Calculated properties

PBE gives calcite CaCO3 a theoretical E_gap of 5.10 eV. HSEsol predicts that Ba2TiSnO6 (P4/mmm, tetragonal) has a theoretical E_gap of 3.20 eV. HSE06@PBE gives K2MgZrO4 (F-43m, cubic) a theoretical E_gap of 3.42 eV. HSE06 gives a sheet of MoTe2 a theoretical E_gap of 1.74 eV. r2SCAN predicts that AgZr2 (I4/mmm, tetragonal) has a theoretical E_gap of 0.00 eV. LDA predicts that ordered Sn0.25Si0.75O2 (P-4, tetragonal) (using the GeSi3O8 cell parameters) has a theoretical E_gap of 4.04 eV. HSE06@PBE gives Ge5SiN8 (I-4) (+1% biaxial strain in the (001) plane) a theoretical E_gap of 3.62 eV. HSE06 predicts that Si3N4 (P6_3/m, hexagonal) (at a pressure of 20 GPa, P63 starting geometry) has a theoretical E_gap of 5.97 eV. When Si3N4 (cubic spinel, Fd-3m) at ambient pressure is measured, the band gap is 4.8 eV (powder, soft X-ray absorption and emission spectroscopy). HSE06@PBE predicts that zinc-blende ZnS (F-43m) (+1.5% uniaxial strain along [111], other dimensions held) has a theoretical E_gap of 3.29 eV. In the lab, unstrained ZnS (β, F-43m) shows a band gap of 3.54 eV (300 K). HSE06@PBE predicts that ordered Ge0.5Si0.5O2 (P2_1, monoclinic) ((001)-plane biaxial strain: +3%, cell clamped out of plane) has a theoretical E_gap of 6.22 eV. PBE gives SrAg2ZrTe4 (Cmm2, orthorhombic) a theoretical E_gap of 1.05 eV. HSE06@PBE predicts that B4As3Sb (Cm) (-1% biaxial strain in the (001) plane) has a theoretical E_gap of 1.35 eV. HSE06 gives NbP (P-6m2, hexagonal) a theoretical E_gap of 0.00 eV. As measured, NbP (I41md) has a band gap of 0 eV (a metal, no gap). PBEsol predicts that HfSi2N4 (I-42d, tetragonal) has a theoretical E_gap of 2.87 eV. PBE predicts that MnTe2 (Fd-3m, cubic) has a theoretical E_gap of 0.00 eV. PBE gives ordered Sr0.5Ca0.5Mo0.5W0.5O4 (I-4, tetragonal) (biaxial ε∥ = +1%, (001) plane) a theoretical E_gap of 3.70 eV. r2SCAN gives ZnGe3O7 (C2, monoclinic) a theoretical E_gap of 2.95 eV. HSE06 predicts that ordered AlP0.25As0.25Sb0.5 (P3m1, trigonal) (using the Ga4PAsSb2 cell parameters) has a theoretical E_gap of 0.93 eV. GW (G₀W₀@PBE) predicts that t-ZrO2 (+3% [110] uniaxial strain) has a theoretical E_gap of 5.21 eV. When unstrained ZrO2 (tetragonal, P42/nmc) is measured, the band gap is 5.8 eV. rSCAN gives CaZn3O4 (Amm2, orthorhombic) a theoretical E_gap of 1.66 eV. PBE0@PBE predicts that an ultrathin sheet of ordered MoS0.5Se1.5 has a theoretical E_gap of 2.59 eV. LDA gives ordered SnS0.5Se1.5 (P3m1, trigonal) a theoretical E_gap of 0.38 eV. PBE+D3(BJ) gives Mo3ReS5Se3 (P3m1, trigonal) (+3% [1-100] uniaxial strain, lateral dimensions fixed) a theoretical E_gap of 0.00 eV. HSE06 gives ordered In0.25Al0.75N (P3m1, trigonal) (under 2 GPa pressure) a theoretical E_gap of 2.58 eV. GW (G₀W₀@PBE) gives CdHgS2 (P-4m2) (-2.25% biaxial strain in the (001) plane, other dimensions held) a theoretical E_gap of 0.79 eV. r2SCAN predicts that Ta4WTi2C7 (Cm, monoclinic) (biaxial ε∥ = -0.8%, (001) plane) has a theoretical E_gap of 0.00 eV. TPSS predicts that Pb3SSe2 (Immm, orthorhombic) has a theoretical E_gap of 0.41 eV. PBEsol gives Fe2PtNi (P4mm, tetragonal) a theoretical E_gap of 0.00 eV. LDA gives TaW3Si8 (C2/m, monoclinic) (+3% [100] uniaxial strain) a theoretical E_gap of 0.00 eV. LDA gives InNaSe (P4/mmm, tetragonal) a theoretical E_gap of 0.00 eV. PBE predicts that Rb3CuO2 (R-3c, rhombohedral) has a theoretical E_gap of 1.46 eV. r2SCAN gives Hf2ZrSiO8 (P2) a theoretical E_gap of 4.23 eV.